Simulation summary

We ran r2SCAN+U on Cs2KVOF5 [I4mm] and found that its nearest-neighbour bond length d(V–O) is 1.64 Å, its nearest-neighbour bond length d(V–F) is 1.95 Å, its nearest-neighbour bond length d(K–F) is 2.57 Å and its nearest-neighbour bond length d(Cs–F) is 3.15 Å.

We ran r²SCAN on Pd2Pt4Au [C2/m] and found that its reflectivity (450 nm) is 69 %, its reflectivity (550 nm) is 74 %, its reflectivity (633 nm) is 77 % and its reflectivity (650 nm) is 77 %.

We ran r²SCAN on NaCaRh₄Ge₄ [#123] and found that its average interband contribution to Im(ε) in the 800–2500 nm range is 19.

When RuSbP [#14] is calculated with r²SCAN, the real permittivity ε′ at 633 nm is 9.1 and the imaginary dielectric function ε_2(633 nm) is 12.

When AuSbTeO₆ [#163] is calculated with r²SCAN, the resistivity–mean free path product along the worst axis is 136 ×10⁻¹⁶ Ω m².

When Ag₂Zn [#139] is calculated with r²SCAN, the interband part of Im ε(ω) at a photon energy of 0.5 eV is 26, the interband part of Im ε(ω) at a photon energy of 0.75 eV is 21, the interband part of Im ε(ω) at a photon energy of 1 eV is 9.8, the interband part of Im ε(ω) at a photon energy of 1.25 eV is 7.8, the interband part of Im ε(ω) at a photon energy of 1.5 eV is 3.2 and the interband part of Im ε(ω) at a photon energy of 2 eV is 1.6.

When SbBr3 (Pnma) is measured, the volume is 34.31 Å³/atom (diffraction). We ran r2SCAN+rVV10 on β-SbBr₃ and found that its average volume per atom is 33.2 A^3/atom.

We ran r²SCAN on HfFeCoSi₂ [#119] and found that its unscreened free-carrier plasma energy ħω_p is 4.18 eV, its smallest principal value of unscreened ħω_p is 3.66 eV, its lowest-energy plasmon is 20.02 eV, its opaque-surface solar absorptance α_sol is 47 %, its luminous transmittance of a 10 nm thick film is 34 % and its width of the hyperbolic region is 0.00 eV.

We ran r²SCAN on Ra(BF4)Cl [Pmn21] and found that its electric field gradient V_zz at Cl is 1.19 ×10²¹ V/m², its asymmetry parameter of the electric field gradient at Cl is 0.13, its magnitude of e²qQ/h at the Cl site is 2.36 MHz and its highest pure quadrupole resonance frequency of chlorine is 1.18 MHz.

We ran r2SCAN shifted to the HSE06 gap on Ag₃AlS₃ [#14] and found that its refractive index at 589 nm in a direction 37° from the a axis is 2.72, its index of refraction along b at a wavelength of 589 nm is 2.78 and its index of refraction at 589 nm for light polarized 34° from the c-axis is 2.95.

When Ca3SnTe4 [P4/mmm] is calculated with r2SCAN+rVV10, the pressure derivative of the band gap is -43.1 meV/GPa, the computed volumetric deformation potential of the energy gap is 1.85 eV, the computed V(∂E_g^dir/∂V) is 1.85 eV and the K is 42.8 GPa.

When Rb₂OsBr₄F₂ [#12] is calculated with HSE06, the computed E_g^dir is 2.18 eV.

We ran r2SCAN+U on CaW₂O(PO₄)₂ [#62] and found that its average QTAIM atomic volume of Ca is 12.5 Å^3, its average QTAIM atomic volume of W is 14.8 Å^3, its average QTAIM atomic volume of P is 2.8 Å^3 and its average QTAIM atomic volume of O is 14.6 Å^3.

We ran r²SCAN on NbNi4B2 [Cmmm] and found that its Nb 4d orbital occupancy per atom is 4.1, its mean energy of the filled niobium 4d states measured from the Fermi level is -3.45 eV, its Ni 3d orbital occupancy per atom is 8.8, its mean energy of the filled nickel 3d states measured from the Fermi level is -2.38 eV, its B 2p orbital occupancy per atom is 2.7 and its mean energy of the filled boron 2p states measured from the Fermi level is -4.58 eV.

When K₂TiO₃ [#63] is calculated with r²SCAN, the average QTAIM atomic volume of K is 18.9 Å^3, the average QTAIM atomic volume of Ti is 7.7 Å^3 and the average QTAIM atomic volume of O is 16.5 Å^3.

When PrTl₃ [#221] is calculated with r²SCAN, the elastic constant C11 is 75.6 GPa, the elastic constant C12 is 40.7 GPa and the elastic constant C44 is 23.8 GPa.

When Mn(SeO₃)₂ [#14] is calculated with HSE06, the computed E_g^dir is 3.12 eV.

We ran r²SCAN on CrPd₂Pt₈ [#12] and found that its modulus of the Cr atomic spin moment with SO coupling is 2.90 Bohr magnetons.

We ran r²SCAN on Sc₃Pd₄Al₂ [#164] and found that its average Sc Bader charge is 1.52 e, its average Pd Bader charge is -1.57 e and its average Al Bader charge is 0.86 e.

We ran r2SCAN+rVV10 on Ba₂NpS₆ [#137] and found that its absolute difference between majority- and minority-spin VBM energies is 0.26 eV and its E_CBM(opposite spin) − E_CBM is 0.57 eV.

We ran r²SCAN on BaRhZnGa [#160] (remark: metallic, and in good metals electrons carry most of the heat) and found that its K/G is 3.07, its longitudinal sound velocity is 3.69 km/s, its transverse elastic wave velocity v_t is 1.76 km/s, its Debye velocity is 1.98 km/s, its θ_D is 205 K and its κ_L,min is 0.48 W/mK.

When MoSeI [#216] is calculated with r²SCAN, the electric field gradient V_zz at I is -27.8 ×10²¹ V/m², the asymmetry parameter of the electric field gradient at I is 0.00, the magnitude of e²qQ/h at the I site is 463 MHz and the highest pure quadrupole resonance frequency of iodine is 139 MHz.

When Y6RhGa2 [P-62m] is calculated with r²SCAN, the interband part of Im ε(ω) at a photon energy of 3 eV is 13 and the interband part of Im ε(ω) at a photon energy of 5 eV is 6.9.

When Y3MgRh2 [P4/mmm] is calculated with r²SCAN, the interband part of Im ε(ω) at a photon energy of 0.5 eV is 69, the interband part of Im ε(ω) at a photon energy of 0.75 eV is 41, the interband part of Im ε(ω) at a photon energy of 1 eV is 23, the interband part of Im ε(ω) at a photon energy of 1.25 eV is 16, the interband part of Im ε(ω) at a photon energy of 1.5 eV is 14 and the interband part of Im ε(ω) at a photon energy of 2 eV is 9.2.

We ran r²SCAN on Co3PdAl4 [P4/mmm] and found that its nearest-neighbour bond length d(Co–Al) is 2.45 Å and its nearest-neighbour bond length d(Pd–Al) is 2.63 Å.

We ran r²SCAN on LuGa3 [Pm-3m] and found that its bulk modulus is 77 GPa.

When MnHfF₆ [#12] is calculated with r2SCAN+U+rVV10, the electric field gradient V_zz at Mn is 4.05 ×10²¹ V/m², the asymmetry parameter of the electric field gradient at Mn is 0.34, the magnitude of e²qQ/h at the Mn site is 32.3 MHz, the highest pure quadrupole resonance frequency of manganese is 9.49 MHz, the electric field gradient V_zz at Hf is 20.5 ×10²¹ V/m² and the asymmetry parameter of the electric field gradient at Hf is 0.87.

We ran r²SCAN on La₂CoRuAl₆ [#225] and found that its nearest-neighbour bond length d(Co–Al) is 2.26 Å, its nearest-neighbour bond length d(Ru–Al) is 2.38 Å and its nearest-neighbour bond length d(La–Al) is 3.28 Å.

When Ca2CoGa2 [C2/m] is calculated with r²SCAN, the shear modulus is 28.8 GPa, the Young's modulus (Y) is 71.3 GPa, the Poisson's ratio is 0.24, the density ρ is 4.25 g cm⁻³, the K is 42.6 GPa and the universal anisotropic index is 1.0.

We ran r²SCAN on LaNiN₃ [#12] and found that its elastic constant C44 is 13.9 GPa, its elastic constant C55 is 15.6 GPa, its elastic constant C66 is 13.5 GPa, its elastic constant C15 is -4.1 GPa, its elastic constant C25 is -4.2 GPa and its elastic constant C35 is -12.4 GPa.

When CaBi₂SnO₆ [#146] is calculated with r2SCAN shifted to the HSE06 gap, the ordinary-ray index of refraction at a wavelength of 589 nm is 2.30 and the index of refraction along c at a wavelength of 589 nm is 2.25.

When SiO₂ [#15] is calculated with r²SCAN, the average Si Bader charge is 3.37 e and the average O Bader charge is -1.68 e.